[r²SCAN+rVV10] Zr3N2 (Fddd): atomic volume = 14.5 Å³/atom
[r²SCAN] GdCuSi2 (Cmcm): atomic volume = 17.0 Å³/atom
[r²SCAN+U] dolomite (CaMgC2O6): atomic volume = 10.7 Å³/atom [observed: volume = 10.67 Å³/atom (297 K, diffraction)]
[r²SCAN] BaGeF6 (R-3m): atomic volume = 13.8 Å³/atom [observed: volume = 13.63 Å³/atom (diffraction)]